Compound & Space group & Case & Functional & Remark & Result & measured \\
\hline
ordered Mg₀.₅Zn₀.₅I₂ & P2/m & two-dimensional crystal, number of layers: 1 & r2SCAN+rVV10 & - & ionization potential (IP) 6.6 eV & - \\
FeNbO₂Se₂ & P2/m & - & rev-vdW-DF2 & - & near-Fermi-level density of states (DOS, window half-width ≈ 0.2 eV) 0.571 states/eV per atom; spin polarisation in the vicinity of the Fermi level -33.52 %; maximum local spin moment 2.856 μB & - \\
Al₂In₂Sb₃N & Cmm2 & - & DFT-r2SCAN & - & D_calc 5.292 g cm⁻³; mean NN distance 2.320 angstrom; length of lattice vector a 8.377 angstrom; cell parameter along the b axis 8.437 angstrom; c-axis lattice parameter 5.886 angstrom; mean In NN distance 2.355 angstrom & - \\
CoNiAl₂ & P4/mmm & (110) facet, slab thickness = 8.0 Å & DFT-PBE & - & near-Fermi-level density of states (DOS, window half-width ≈ 0.2 eV) 0.613 states/eV per atom & - \\
ordered In₀.₇₅Ga₀.₂₅Bi & I4̄2m & (001) facet, slab thickness = 4.9 Å & DFT-PBEsol & doubtful & near-Fermi-level density of states (DOS, window half-width ≈ 0.2 eV) 0.332 states/eV per atom & - \\
C49 TiSi2 & Cmcm & Sb substituting for Si (12-fold site), 5% Sb & DFT-r2SCAN & - & length of lattice vector a 3.552 angstrom; cell parameter along the b axis 13.73 angstrom; c-axis lattice parameter 3.590 angstrom; average bond length at the dopant site (12 nearest neighbors) 2.875 angstrom; change in cell volume per atom 2.829 % & - \\
NbWS₄ & - & two-dimensional crystal & MACE-MPA-0 (machine-learned potential) & - & formation enthalpy -0.9 eV per atom & - \\
ordered In₀.₂₅Ga₀.₇₅N & Amm2 & neutral vacant N site (next to 3 Ga and 1 In), -0.5% equibiaxial strain in (010) ∥ cubic {110}, supercell size: 32 atoms, pure elemental reservoirs & MACE-MPA-0 (machine-learned potential) & - & formation energy 2.2 eV & - \\
KNbS₂ & P6₃/mmc & (112̄0) facet, slab thickness = 3.4 Å & MACE-MPA-0 (machine-learned potential) & - & surface energy γ 0.7 J/m2 & - \\
K₄Mg₃NiF₁₂ & Im3̄m & - & DFT-r2SCAN & - & maximum local spin moment 1.768 μB; ΔE_mix vs. Pm3̄m KNiF₃ and Pm3̄m KMgF₃ -2.769 meV atom⁻¹ & - \\
chromic anhydride (CrO₃) & Ama2 & neutral vacant O site (site 1 of 3), 32-atom simulation cell & r2SCAN+rVV10 & doubtful & maximum local spin moment 0.858 μB & - \\
moncheite (platinum ditelluride) & - & - & PET-OMat-S (machine-learned potential) & - & formation enthalpy -0.4 eV per atom & formation enthalpy = -14 kcal/mol (298 K) \\
CuIn₅Se₈ & F4̄3m & - & r2SCAN+D3(BJ)-ATM & doubtful: the average over energy may be far from the value at the Fermi level itself, and can even change the other way & near-Fermi-level density of states (DOS, window half-width ≈ 0.4 eV) 0.270 states/eV per atom & - \\
GeBi₂Te₄ & R3m & Sn on the Bi site (site 1 of 2), -1.5% biaxial strain in the (0001) plane (indexed on the ordered cell), 1 in 8 & rVV10 & - & length of lattice vector a 4.357 angstrom; c-axis lattice parameter 42.86 angstrom; average bond length at the dopant site (6 nearest neighbors) 3.196 angstrom; change in cell volume per atom -0.288 % & - \\
V5CrSi2 & P-4m2 & - & SevenNet-0 (machine-learned potential) & - & modulus of rigidity (Hill average) 56.57 GPa; isotropic Young's modulus in the Voigt–Reuss–Hill (VRH) scheme 155.0 GPa; highest Γ-point phonon frequency of the simulation cell 289.6 1/cm; ΔE_mix vs. Pm3̄n V₃Si and Pm3̄n Cr₃Si -19.60 meV atom⁻¹; ν (Hill average) 0.370; longitudinal sound speed in the polycrystalline material 6.816 km s⁻¹ & - \\
ordered GaTe₀.₅Se₀.₅ & R3m & two-dimensional crystal, 3-layer-thick film & optB88-vdW & - & hole eff. mass (directional harmonic avg.) 1.176 m_0 & - \\
titanium orthosilicate (TiSiO₄) & Cmmm & (100) facet, slab thickness = 12.5 Å & HSEsol & - & calculated smallest valence-to-conduction band gap at the same k-point 2.738 eV & - \\
wurtzite InN & P63mc & (10-10) surface, 12.3 Å film & HSEsol & - & ionization potential (IP) 5.7 eV & - \\
ordered PdSi₀.₅Ge₀.₅ & Pmc2₁ & - & DFT-r2SCAN & - & V/N 15 A^3/atom & - \\
Te & Pm-3m & - & LAK & - & V/N 34 A^3/atom & Te (P3121): volume = 33.99 Å³/atom (diffraction) \\
ordered Ge₀.₉Si₀.₁ & R3m & neutral vacant Ge site (site 5 of 9), 40-atom supercell, Si-rich conditions & DFT-r2SCAN & doubtful: it includes the strain energy of another functional's geometry & formation energy 2.7 eV & - \\
ordered Si₂.₅Ge₀.₅C₂ & Cm & - & WC & - & near-Fermi-level density of states (DOS, window half-width ≈ 0.4 eV) 0.099 states/eV per atom & - \\
NiAs-type chromium monoantimonide & P6₃/mmc & - & DFT-PBEsol & - & net spin moment 1.4 μB per atom & - \\
ordered Ti₀.₅Zr₀.₅N & P4/mmm & (110) facet, slab thickness = 11.0 Å & optB86b-vdW & doubtful: it includes the strain energy of another functional's geometry & surface energy γ 1.7 J/m2 & - \\